DFT results

rhombohedral AgNaF$_2$ in R$\bar{3}$m / rSCAN (remark: doubtful) / orientationally averaged effective hole mass (harmonic average): 5.062 m₀
hcp Y, at 2 GPa / DFT (PBE) / volume change: -4.481 %
orthorhombic WTiO$_4$ in Cmmm / r2SCAN meta-GGA (remark: doubtful: it includes the strain energy of another functional's geometry) / ΔH$_f$: -2.64 eV per atom
Sr3HfTi2O9 in P4/mmm / DFT (PBE) / calculated E$_g$: 1.77 eV
trigonal WMoS$_2$Se$_2$ in P3m1, +1.2% biaxial strain in the (0001) plane / rev-vdW-DF2 / volume per atom: 19.8 Å^3/atom
monoclinic CuZr in Cm, -2.4% biaxial strain in the (100) plane / DFT (PBEsol) / volume per atom: 16.7 Å^3/atom
Cu2ZnSnS4 in I-4, -1.6% biaxial strain in the (001) plane / r2SCAN meta-GGA / unit-cell parameter a: 5.326 angstrom / unit cell dimension c: 11.03 angstrom / theoretical density: 4.662 g/cm³ / mean nearest-neighbor separation: 2.313 angstrom / smallest first-neighbour distance of sulfur: 2.289 angstrom / distance from sulfur to the furthest atom in its first coordination sphere: 2.430 angstrom [expt.: unstrained Cu2ZnSnS4 (kesterite, I-4): density = 4.56 g/cm³; unstrained Cu2ZnSnS4 (tetragonal, I-4): a = 5.427 Å]
hexagonal Zr$_2$InB in P6$_3$/mmc / r2SCAN meta-GGA / electronic density of states near the Fermi level (within about 0.2 eV): 0.569 states/eV per atom
HgZnSTe in P3m1, at 3 GPa / Stillinger-Weber (force field) (remark: without LO-TO splitting) / highest-frequency Γ mode without LO–TO splitting: 430 1/cm
CoMnO3 in R-3, +3% uniaxial strain along [0001] / PET-OMat-S (machine-learned potential) / volume per atom: 10.3 Å^3/atom
hexagonal CoNi$_4$Cu$_5$ in P$\bar{6}$m2, -1.5% biaxial strain in the (0001) plane / DFT (PBE) (remark: doubtful) / volume per atom: 11.1 Å^3/atom
monoclinic GeSiO$_4$ in C2 / DFT (PBE) / volume per atom: 15.9 Å^3/atom
rhombohedral Tl$_6$TeO$_6$ in R$\bar{3}$, +1.5% uniaxial strain along [1-100] / DFT (PBE) / calculated E$_g$: 1.49 eV
cubic SrSnO$_3$, at 16 GPa / WC (remark: doubtful) / orientationally averaged effective hole mass (harmonic average): 0.943 m₀
orthorhombic MnCoF$_4$ in Cmm2, -0.8% uniaxial strain along [010] / DFT (PBE) / maximum site-projected spin moment: 4.542 μ_B / strain-induced change in total energy: 0.497 meV atom⁻¹ / uniaxial normal stress (compression negative): -1.075 GPa
Ti2CN in R-3m, -1.2% uniaxial strain along [1-100] / PET-OMat-S (machine-learned potential) / strain-induced change in total energy: 1.950 meV atom⁻¹ / uniaxial normal stress (compression negative): -5.259 GPa
Li3PS4 in I-42m, +2% uniaxial strain along [110] / r2SCAN meta-GGA (remark: without LO-TO splitting) / highest-frequency Γ mode without LO–TO splitting: 533 1/cm
15R-SiC in R3m, +2.4% biaxial strain in the (0001) plane / GFN1-xTB (tight binding) / orientationally averaged effective hole mass (harmonic average): 0.759 m₀ / strain-induced change in total energy: 19.08 meV atom⁻¹ / average of the two in-plane principal stresses (tension taken as positive): 10.83 GPa [expt.: SiC (6H, P63mc): hole mass = 1 m_e (p-type, Hall measurements)]
cubic Ce$_3$Tl in Pm$\bar{3}$m, +2% biaxial strain in the (001) plane / r2SCAN meta-GGA / total magnetic moment per atom: 1.23 Bohr magnetons per atom
trigonal HfMoN$_2$ in P3m1 / PET-OMat-S (machine-learned potential) / ΔH$_f$: -0.89 eV per atom
monoclinic Sn$_3$GeSi$_2$N$_8$ in Pm, +1% biaxial strain in the (100) plane / SevenNet-l3i5+D3(BJ) (machine-learned potential) / strain-induced change in total energy: 1.372 meV atom⁻¹ / average of the two in-plane principal stresses (tension taken as positive): 1.576 GPa
monoclinic Si$_4$C$_3$Ge in Pm, -2% biaxial strain in the (001) plane / PET-MAD-S 1.6 (machine-learned potential) / volume per atom: 12.1 Å^3/atom
NaBiS2 in R-3m, +1.5% biaxial strain in the (0001) plane / DFT (PBEsol) / calculated minimum direct energy gap: 1.425 eV [expt.: NaBiS2 (alloy, Fm-3m): band gap = 1.4 eV (nanostructure, optical absorption)]
orthorhombic CaF$_2$ in Pmc2$_1$ / GW (G0W0@PBE) / calculated E$_g$: 10.02 eV [expt.: CaF2 (Fm-3m): band gap = 11.92 eV]